CuV3 (space group Cmmm), (010) surface, 9.7 Å film by HISS → work function 4.31 eV
NiFe2Se4 (space group C2/m) by PBEsol → shortest distance between two atoms 2.301 Å
NaSnF2Cl (space group P21/m) by vdW-DF3-opt2 (remark: doubtful) → mean electron effective mass 0.81 m_e
ScHf2Zr3N6 (space group C2/m) by PBEsol → elastic Debye temperature 624.0 K
Rh2CrTe4 (space group C2/m), (110) surface, 11.3 Å film by HISS → net magnetic moment 0.59 μB/atom
AlNi2Pt3 (space group Cmmm), (010) surface, 5.8 Å film by PBEsol → calculated band gap 0.00 eV
Ni2IrLa (space group R3m), (11-20) surface, 4.2 Å film by rMS-RPBEl → density of states within about 0.2 eV of the Fermi level 1.222 states/eV per atom
ZnPt2MgSr (space group I-4m2) by PBEsol → elastic constant C33 142.2 GPa, elastic constant C44 33.59 GPa, Poisson's ratio (Hill average) 0.348, longitudinal speed of sound in a polycrystal 3.684 km/s, transverse speed of sound in a polycrystal 1.779 km/s, elastic Debye temperature 218.9 K
NbHf3C2Si2 (space group P3m1), neutral Hf antisite on the Nb site, 32-atom cell, from the pure elements by rSCAN (remark: doubtful: it includes the strain energy of another functional's geometry) → formation energy -0.59 eV
ZnNiIrSr (space group R3m) by GAM (remark: doubtful: it includes the strain energy of another functional's geometry) → formation energy 0.13 eV/atom
Mo2BaK2O8 (space group R-3m), neutral O vacancy defect (2-fold site), 26-atom cell by HSE06 (remark: doubtful) → calculated widest gap near the Fermi level 2.920 eV
3C-IrSrO3, (100) surface, 5.6 Å film by PBEsol → density of states within about 0.2 eV of the Fermi level 0.595 states/eV per atom
RuCo4Al4Si (space group Amm2) by r2SCAN → density of states within about 0.4 eV of the Fermi level 0.361 states/eV per atom
RuMoNb6 (space group I4/mmm), Au-for-Ru substitution, 1 in 4 by OFR2 → density of states within about 0.4 eV of the Fermi level 0.758 states/eV per atom
TaMg2N3 (space group C2/m) by optPBE-vdW (remark: without LO-TO splitting) → highest zone-center phonon frequency 699 cm-1
CeH2P2O6 (space group P-3m1) by r2SCAN+D3(BJ) → volume 13.7 Å³/atom; vs lab value: volume = 14.28 Å³/atom (293 K, diffraction)
MgCdSSe (space group Cm), neutral Cd interstitial, 36-atom cell, from the pure elements by HSE06 → formation energy 2.93 eV
ordered Sn0.5Ge3.5C (space group I-4m2), (100) surface, 3.7 Å film by LDA (remark: doubtful) → density of states within about 0.2 eV of the Fermi level 0.267 states/eV per atom
YNi2Zn4, (100) film, about 10 Å thick (on the ordered crystal's own axes), with Mg for the outermost Zn by mBEEF → work function 3.75 eV
SnInPd5Ni (space group Amm2) by PBEsol → density of states within about 0.4 eV of the Fermi level 0.729 states/eV per atom, energy of mixing from Ni6InSn and Pd6InSn in the P-6m2 structure 21.73 meV/atom
Hg2MgSe3 (space group Imm2) by OFR2 (remark: doubtful: the gap is so narrow that the bands may be inverted) → mean electron effective mass 0.04 m_e
Ru3Ta2La (space group P4/mmm) by PBEsol → density of states within about 0.2 eV of the Fermi level 0.683 states/eV per atom, shear modulus (Hill average) 74.33 GPa, Young's modulus (Hill average) 195.6 GPa, elastic constant C11 334.1 GPa, elastic constant C12 102.1 GPa, elastic constant C13 100.3 GPa
ordered Mg0.25Zn0.75Te (space group P3m1), (11-20) surface, 10.8 Å film by HSE06 → calculated smallest direct gap 2.860 eV; vs lab value: bulk Mg0.25Zn0.75Te (alloy, F-43m): band gap = 2.4 eV (UV-vis-NIR transmittance)
Zr5Se4 (space group I4/m), (001) surface, 7.2 Å film by HSE06 (remark: doubtful: it includes the strain energy of another functional's geometry) → surface energy 1.28 J/m2